1. Al2TeSe in #187: HSE06 calculated band gap 1.56 eV
2. HfTi4Se10 in P-3m1: r²SCAN+rVV10 formation energy -1.34 eV/atom
3. Ba7ScW8O32 in #1: B3LYP volume 17.2 Å³/atom
4. Ca5Tl2Bi6 in Pbam: r²SCAN+rVV10 shear modulus 20 GPa, Young's modulus 51 GPa
5. Fe2AlGe in #225: r2SCAN density 7.49 g/cm³, energy above competing phases 198 meV/atom, cohesive energy 4.17 eV/atom, states at Fermi level 0.56 per eV per atom
6. CaMg4Au2 in P42/mnm: the RPA on formation and cohesion (on r²SCAN's orbitals) formation energy by the RPA -0.45 eV per atom, cohesive energy by the RPA 2.40 eV per atom
7. CaYCu4Si4 in #123: PBEsol density 5.32 g/cm³, energy above competing phases -2 meV/atom, states at Fermi level 0.25 per eV per atom
8. Mo16Ni31Sn in Fmm2: r2SCAN shear modulus 95 GPa, Young's modulus 252 GPa
9. BeSnAsP in #9, (11-1)-oriented surface: r²SCAN+rVV10 (remark: may be polar) surface energy 1.17 J/m2
10. Sr4Ca11CrO16 in #139: r²SCAN0 density 3.97 g/cm³, energy above competing phases 83 meV/atom
11. ZnAl2Se2S2 in #5: QSGW calculated band gap 4.77 eV
12. UOs2 in P63/mmc: r2SCAN bulk modulus 229 GPa
13. cubic Y2O3 in Ia-3: r²SCAN+U+rVV10 magnetic moment 0.00 μB/atom
14. brannerite-type MnV2O6: r²SCAN+U shear modulus 47 GPa, Young's modulus 117 GPa
15. BaSBr in P21/c: HSE06 calculated band gap 2.92 eV
16. Tl2CO3 in #12, scheme: MBD-FI, parts: layers: HSE06+MBD-FI (on r²SCAN+rVV10's structures) exfoliation energy in HSE06+MBD-FI 15.8 meV/Å²
17. TaTe5 in #63: rev-vdW-DF2 formation energy -0.14 eV/atom
18. PbHg7Zn8S16 in #1: r²SCANh volume 22.9 Å³/atom
19. SnTe2 in P-3m1: r²SCAN+rVV10 density 6.41 g/cm³, energy above competing phases 51 meV/atom, cohesive energy 2.97 eV/atom, states at Fermi level 0.32 per eV per atom
20. Tm7TiTa8C16 in #2: r2SCAN volume 12.5 Å³/atom
21. In2TeS2 in I41md, pair: S Te: a learned potential cost of the cheapest exchange of two atoms by a learned potential, in cells that it relaxed and DFT didn't 0.44 eV, height of the lowest other order in the smallest cells, or in any if it lies clearly below the crystal, by a learned potential, in cells that it relaxed and DFT didn't 34 meV per atom
22. wurtzite-derived Mg2PN3: r²SCAN+rVV10 magnetic moment 0.00 μB/atom
23. Sc3GeN2 in #194, fluorine interstitial (F_i): r2SCAN binding energy of one added F atom 3.09 eV, volume that one added F atom takes up 8.7 Å³, change of the cell's net moment with one F atom added 0.00 μB
24. Zr2NiGa3 in #8, (31-1)-oriented surface: r2SCAN (remark: on the ZrNi side of (31−1), N next to Ni and Zr, H to Ni) barrier to splitting adsorbed NH3 in r2SCAN 0.87 eV, transition-state energy for splitting NH3 in r2SCAN -0.329 eV
25. Sn2O3 in #14: optB86b-vdW formation energy -1.65 eV/atom
26. Zr3GeO8 in I-42m, compare: mixture: PBEsol against the same mixture relaxed again energy in PBEsol above the mixture of its competing phases 2 meV per atom
27. Sr3Au4Ge4 in #71, (114)-oriented surface: RPBE adsorption energy of OH by RPBE -0.80 eV, adsorption energy of CO by RPBE -0.24 eV, adsorption energy of OH less that of CO by RPBE -0.57 eV
28. LaCrAsO in P4/nmm: r2SCAN volume 18.9 Å³/atom [measured: volume 18.34 Å³/atom (300 K, diffraction)]
29. CaNi2Si in #194, ion: Ni, by: vacancy, directions: 1: r²SCAN (on a learned potential's structures, which DFT didn't relax again where its forces were small, with any size correction from that potential's own relaxations) migration barrier for Ni by vacancies along the easiest path 0.51 eV
30. NaPd2Te3 in P-3m1: r²SCAN+rVV10 bulk modulus 33 GPa
31. Ho2NiIn in #63: r2SCAN volume 23.1 Å³/atom
32. FeNbO4 in #12, start: r²SCAN: DFT (r²SCAN) band gap of the r2SCAN run from which G0W0 starts 1.83 eV